the hafnium boride Hf3B4 [Immm] was studied in r2SCAN+rVV10, for its lowest face, where its E_surf equals 2.37 J/m2 and its WF equals 3.99 eV.
Ba2GeTe4 [P21/m] was studied in hybrid DFT (HSE06), where its computed lowest direct bandgap equals 1.16 eV and its bandgap calculated with spin–orbit coupling (SOC) equals 0.95 eV.
Sc4GeS3 [I4/mmm] was studied in DFT (r2SCAN) (remark: 100% if the elements aren't told apart), where its largest {hkl} Wulff area fraction equals 68 %.
Within DFT (r2SCAN), the potassium barium nickel phosphide KBaNi4P4 [P4/mmm] is found to have a crystallographic density Dx of 4.83 g cm⁻³, an E_compound − E_competing phases of 24 meV per atom, a cohesive energy (E_coh) of 4.23 eV atom⁻¹ and a DOS(EF) of 0.64 per eV per atom.
the V-Fe-Ga compound V6FeGa [Pm-3] was studied in DFT (r2SCAN), where its elongation of the equilibrium morphology equals 1, its flatness of the equilibrium crystal shape equals 1, its largest {hkl} Wulff area fraction equals 32 %, its area-weighted mean surface energy from the Wulff construction equals 2.643 J/m2, its 5 nm particle formation energy equals 0.101 eV atom⁻¹ and its sphericity Ψ of the equilibrium particle shape equals 0.98.
Within derived from HSE06, and from the study of doping limits (r2SCAN, against HSE06's band edges), the copper magnesium indium telluride CuMgInTe3 [Cm] is found to have a doping-limit window width of 0.72 eV.
the V-Cr compound V7Cr [I4/mmm] was studied in DFT (r2SCAN) (remark: the magnetic order is undecided), where its magnetic moment per atom equals 0.00 Bohr magnetons per atom.
Within r2SCAN+rVV10, the cesium mercury chloride CsHg5Cl11 [C2/m] is found to have a computed energy band gap of 3.05 eV.
the magnesium zirconium nitride MgZrN2 [I41/amd] was studied in DFT (r2SCAN), where its bulk modulus B equals 198 GPa.
Within r2SCAN+rVV10, RbGd2CuTe4 [Cmcm] is found to have a crystallographic density Dx of 6.26 g cm⁻³, an E_compound − E_competing phases of -6 meV per atom and a cohesive energy (E_coh) of 4.28 eV atom⁻¹.
Within r2SCAN+rVV10, ordered Ga1.75Al0.25O3 [P-1] is found to have a mean atomic volume of 10.2 Å³ per atom.
downeyite (SeO2) was studied in G₀W₀@r2SCAN, where its computed Eg,dir − Eg (G0W0, no excitonic effects) equals 0.28 eV.
Within DFT (r2SCAN), Ti40Si32B [P2] (without spin polarization) is found to have a crystallographic density Dx of 4.30 g cm⁻³, a cohesive energy (E_coh) of 5.49 eV atom⁻¹ and a DOS(EF) of 0.556 per eV per atom.
Within RPBE, the (118) surface of Pt-Cd compound Pt2Cd [I41/amd] is found to have a surface energy γ of 0.97 J/m2.
Within DFT (r2SCAN), interstitial H in Ti5TaC3 [C2/m] is found to have a H–host binding energy for a single guest atom of 0.73 eV, a relaxation volume of one H interstitial of 0.4 Å3 and a change in total magnetic moment of the cell on adding one H atom of 0.00 μB.
Within DFT (r2SCAN), the Sr-Au-Cd compound SrAu5Cd [I-4m2] is found to have a bulk modulus B of 98 GPa.
Na4Sr2SiAs4 [Cmc21] was studied in hybrid DFT (HSE06), where its computed energy band gap equals 1.26 eV.
Within DFT (r2SCAN), the sodium hafnium nitride NaHf4N5 [I4/m] is found to have a crystallographic density Dx of 11.59 g cm⁻³, an E_compound − E_competing phases of 17 meV per atom, a cohesive energy (E_coh) of 6.84 eV atom⁻¹ and a DOS(EF) of 0.20 per eV per atom.
Within OFR2, MgNiGe [Pnma] is found to have a magnetic moment per atom of 0.00 Bohr magnetons per atom.
PbFe2(AsO4)2(OH)2 [C2/m] was studied in r2SCAN+U, where its largest atomic magnetic moment equals 3.99 μB, its volume magnetization μ0M equals 0.00 T and its energetic preference for ferromagnetism over the lowest-lying alternative ordering equals -30 meV per magnetic atom.
Within BEEF-vdW, on RPBE's structures, the (0001) surface of tantalum aluminum carbide Ta3AlC2 [P63/mmc] (slab: large) is found to have a ΔE_CO* (BEEF-vdW) of -2.40 eV.
Sm4PdO7 [P-1] was studied in DFT (r2SCAN), where its crystallographic density Dx equals 7.89 g cm⁻³ and its E_compound − E_competing phases equals 7 meV per atom.
alpha-WB [I41/amd] was studied in DFT (PBEsol), where its bulk modulus B equals 362 GPa. As measured, it has a bulk modulus of 381 GPa (powder, radial X-ray diffraction in a diamond anvil cell to 36 GPa).
Within DFT (r2SCAN), the uranium hafnium zirconium nitride UHfZr2N4 [R3m] is found to have a shear modulus of elasticity of 147 GPa and a modulus of elasticity of 367 GPa.